First-principles data

Sn substituting for Ge in LiNbO3-type ZnGeO3 (R3c) (1 in 8) was studied in evGW0@r2SCAN, where its calculated widest DOS gap near the Fermi level EF equals 3.975 eV and its calculated energy separation between the highest filled and lowest empty states equals 3.975 eV.
Substitutional Hg on the Zn site (site 3 of 4) in ordered ZnS0.875Se0.125 (P-4m2) (6.25% Hg doping) was studied in LDA, where its calculated widest DOS gap near the Fermi level EF equals 1.554 eV and its calculated energy separation between the highest filled and lowest empty states equals 1.554 eV.
Ag2HgSiSSe3 (Cm) was studied in HSE06, where its calculated widest DOS gap near the Fermi level EF equals 1.018 eV and its calculated energy separation between the highest filled and lowest empty states equals 1.018 eV.
Lu2Sn2O7 (Fd-3m) was studied in MVS, where its calculated widest DOS gap near the Fermi level EF equals 3.832 eV and its calculated energy separation between the highest filled and lowest empty states equals 3.832 eV.
Substitutional W on the Zn site in ilmenite-type ZnSnO3 (R-3) (1 in every 8 substituted) was studied in GW (G0W0 from r2SCAN), where its calculated widest DOS gap near the Fermi level EF equals 1.843 eV and its calculated energy separation between the highest filled and lowest empty states equals 1.051 eV. Experimentally, undoped ZnSnO3 (R-3) has an optical gap of 3.7 eV (at an unstated temperature, by optical absorption).
Within HISS, ThNF (R-3m) is found to have a calculated widest DOS gap near the Fermi level EF of 3.712 eV and a calculated energy separation between the highest filled and lowest empty states of 3.712 eV. In the lab, it shows a band gap of 3.0 eV (approximate experimental value).
SrH4O2I2 (C2/m) was studied in LDA, where its calculated widest DOS gap near the Fermi level EF equals 3.918 eV and its calculated energy separation between the highest filled and lowest empty states equals 3.918 eV.
A neutral Zn vacancy (site 5 of 5) in Cd3Zn5Se8 (Pmm2) (32-atom cell) was studied in PBE0 (remark: doubtful: the moment doesn't fit the electron count, so bands are partly filled on this k-mesh), where its calculated widest DOS gap near the Fermi level EF equals 1.152 eV, its calculated energy separation between the highest filled and lowest empty states equals 0.000 eV, its net magnetic moment of the simulation cell (spin only) equals 1 μB and its highest spin moment of any atom equals 0.230 μB.
Substitutional Sb on the As site in Rb2GeAs2 (Ibam) (1 in every 12 substituted) was studied in ωB97X, where its calculated widest DOS gap near the Fermi level EF equals 5.456 eV and its calculated energy separation between the highest filled and lowest empty states equals 5.456 eV.
Within r2SCAN+D3(BJ), InSb2O4Br (P4/mmm) is found to have a calculated widest DOS gap near the Fermi level EF of 1.327 eV and a calculated energy separation between the highest filled and lowest empty states of 1.327 eV.
Within HSE06, a neutral Y interstitial in Y2ZrO5 (C2/c) (32-atom cell) is found to have a calculated widest DOS gap near the Fermi level EF of 4.060 eV, a calculated energy separation between the highest filled and lowest empty states of 0.759 eV, a net magnetic moment of the simulation cell (spin only) of 1 μB and a highest spin moment of any atom of 0.197 μB.
A neutral In-on-Al antisite in In2GaAlP4 (Pc) (32-atom cell) was studied in HSE06, where its calculated widest DOS gap near the Fermi level EF equals 1.949 eV and its calculated energy separation between the highest filled and lowest empty states equals 1.949 eV. In the lab, undoped Al0.25Ga0.25In0.5P (alloy, F-43m) shows a band gap of 2.25 eV (disordered alloy, at direct-indirect crossover composition).
Sr3GeSe4 (Pmn21) was studied in HISS, where its calculated widest DOS gap near the Fermi level EF equals 2.834 eV and its calculated energy separation between the highest filled and lowest empty states equals 2.834 eV.
Within HISS, a neutral O vacancy (next to 1 Cd and 5 Mg) in Mg3Cd4ZnO8 (Pmm2) (32-atom cell) is found to have a calculated widest DOS gap near the Fermi level EF of 1.168 eV and a calculated energy separation between the highest filled and lowest empty states of 1.168 eV.
Within DD-r2SCANH, scheelite-type SrMoO4 (I4_1/a) is found to have a calculated widest DOS gap near the Fermi level EF of 6.641 eV and a calculated energy separation between the highest filled and lowest empty states of 6.641 eV.
Within HSEsol, a neutral I vacancy in KMnSbI6 (P312) (27-site supercell) (remark: doubtful) is found to have a calculated widest DOS gap near the Fermi level EF of 1.403 eV.